Computed values

At the GGA-PBE level, defect chalcopyrite HgIn2Te4 shows a mean atomic volume of 37.2 Å³/atom. Measurements on it find a volume of 33.81 Å³/atom (diffraction).